HfSi7C8 (R3m); MACE-MPA-0 (machine-learned potential); elastic tensor component C<sub>11</sub>: 357.2 GPa; elastic tensor component C<sub>12</sub>: 134.2 GPa; elastic tensor component C<sub>13</sub>: 84.74 GPa; elastic tensor component C<sub>33</sub>: 415.6 GPa; elastic tensor component C<sub>44</sub>: -475.6 GPa
Bi1 Ge1 Sb1 Te4 (R3̄m); r²SCAN+rVV10; computed E<sub>g</sub>^dir: 0.606 eV [experiment: band gap = 0.2 eV (trigonal)]
europium palladium rhodium germanide EuPdRhGe<sub>2</sub> (P4/nmm); PBE+U; magnetization M: 1.4 μB/atom
sodium niobium selenide NaNbSe<sub>2</sub> (P6<sub>3</sub>/mmc), biaxial ε<sub>∥</sub> = -2.4%, (0001) plane; GGA-PBEsol; a-axis length: 3.432 Å; c-axis lattice parameter: 15.13 Å; ρ: 5.890 g/cm^3; mean nearest-neighbour (NN) spacing: 2.666 Å; shortest Nb nearest-neighbour distance: 2.587 Å; d<sub>max</sub> from Nb to its first coordination shell: 2.587 Å [experiment: unstrained NaNbSe2 (P63/mmc): a = 3.476, c = 15.366 Å (diffraction)]
ZrTiGeSi3 (C2), -2% biaxial strain in the (001) plane; LDA; d<sub>max</sub> from Si to its first coordination shell: 3.274 Å; relative change in the (001) interplanar spacing: 0.640 %
half-Heusler ZrNiGe (F-43m); GGA-PBEsol; lowest ω<sub>opt</sub>(Γ) (< 0 if imaginary): 218.1 cm^-1
strontium hafnium oxide SrHf<sub>3</sub>O<sub>6</sub> (P4/mmm); GGA-PBEsol; atomic volume: 13 A^3/atom
S1 Se1 Te1 Zn3 (P3m1); Stillinger-Weber (force field) (remark: without LO-TO splitting); top zone-centre optical mode: 422 cm^-1
2H-tungsten(IV) selenide; PBE+D3(BJ) (remark: without LO-TO splitting); top zone-centre optical mode: 307 cm^-1 [experiment: highest zone-centre phonon = 310 cm⁻¹ (resonant Raman scattering)]
ZrTaSiGe (Pmmm), pressure: 12 GPa; PET-MAD-S 1.6 (machine-learned potential); atomic volume: 16 A^3/atom
HfNiSi (F-43m), +2.25% uniaxial strain along [001]; HSE06; computed band-gap energy: 0.8 eV
magnesium zinc oxide MgZnO<sub>2</sub> (P4/mmm); SevenNet-l3i5 (machine-learned potential); atomic volume: 10 A^3/atom
Sc<sub>2</sub>O<sub>3</sub> (scandium(III) oxide) (R3m), -0.5% [1-100] uniaxial strain; GGA-PBEsol; computed band-gap energy: 2.9 eV [experiment: unstrained Sc2O3 (cubic, Ia-3): band gap = 6.0 eV]
Sb<sub>2</sub>S<sub>3</sub> (antimony(III) sulfide), isolated sheet; PBE+D3(BJ); CBM depth below vacuum: 5.1 eV
LiGaAsCl (I2<sub>1</sub>2<sub>1</sub>2<sub>1</sub>), biaxial ε<sub>∥</sub> = +1%, (010) plane; GGA-PBE (remark: doubtful); lowest ω<sub>opt</sub>(Γ) (< 0 if imaginary): 54.23 cm^-1
BaSrFeBiO<sub>6</sub> (F-43m), biaxially strained by +3.6% in the (001) plane, cell otherwise fixed; LDA (remark: not the ground state); largest on-site spin moment: 2.535 μB
HfTiS<sub>2</sub>Se<sub>2</sub>, isolated sheet, isotropic in-plane strain of -1.6%; HSE03; computed E<sub>g</sub>^dir: 0.519 eV
SnSiO<sub>4</sub> (Cmmm), biaxial ε<sub>∥</sub> = -1%, (001) plane; GGA-PBEsol; low-frequency dielectric constant: 13
Zn2PF (P-6m2); r²SCAN+D3(BJ); mean density of states in a window of roughly ±0.2 eV centred on E<sub>F</sub>: 0.054 states/eV per atom
ReTe2 (P-3m1); LDA; mean density of states in a window of roughly ±0.2 eV centred on E<sub>F</sub>: 0.912 states/eV per atom; avg. Fermi velocity v<sub>F</sub>: 2.648 10⁵ m/s; spin polarization near E<sub>F</sub>: 36.39 %; largest on-site spin moment: 0.769 μB
HfSiO<sub>4</sub> (hafnium orthosilicate) (I4<sub>1</sub>/amd), strained +1.12% in shear between [100] and [001]; optB88-vdW; total energy per atom referenced to zero strain: 0.488 meV atom⁻¹; shear component of the stress tensor: 1.281 GPa
AgCuAl<sub>2</sub> intermetallic (P-6m2); GGA-PBE; a-axis length: 2.907 Å; c-axis lattice parameter: 8.432 Å; ρ: 6.066 g/cm^3; mean nearest-neighbour (NN) spacing: 2.637 Å
titanium vanadium oxide TiVO<sub>4</sub> (I-4m2); GGA-PBE; atomic volume: 11 A^3/atom
MoSe<sub>2</sub> (molybdenum(IV) selenide), isolated sheet, -1.2% in-plane uniaxial strain perpendicular to the shortest lattice vector; LDA; computed E<sub>g</sub>^dir: 1.686 eV
LaYScBiO<sub>6</sub> (Pm); MACE-MPA-0 (machine-learned potential); ΔE<sub>f</sub>: -2.9 eV/atom
copper gallium indium oxide Cu<sub>2</sub>GaInO<sub>4</sub> (P-3m1); GGA-PBEsol; ΔE<sub>f</sub>: -1.2 eV/atom
rhombohedral bismuth triselenide; PET-OMat-S+D3(BJ) (machine-learned potential); atomic volume: 28 A^3/atom [experiment: volume = 28.38 Å³/atom (diffraction)]
palladium nickel telluride PdNiTe<sub>4</sub> (P2/m), biaxial ε<sub>∥</sub> = -3%, (001) plane; vdW-DF-C09; atomic volume: 23 A^3/atom
Lu2NiSi3 (P-6m2); r²SCAN (remark: doubtful: it includes the strain energy of another functional's geometry); ΔE<sub>f</sub>: -0.7 eV/atom
SrTiO<sub>3</sub> (strontium titanium oxide) (P4mm), pressure: 3 GPa; GGA-PBEsol (remark: doubtful); lowest ω<sub>opt</sub>(Γ) (< 0 if imaginary): 52.52 cm^-1
Pt<sub>3</sub>TeSe<sub>5</sub> (Cm), biaxial ε<sub>∥</sub> = -1.6%, (010) plane; optB88-vdW; mean density of states in a window of roughly ±0.2 eV centred on E<sub>F</sub>: 0.260 states/eV per atom
CdZn2S2Te (Imm2); GGA-PBEsol; hole effective mass (harmonic mean over directions): 0.512 m₀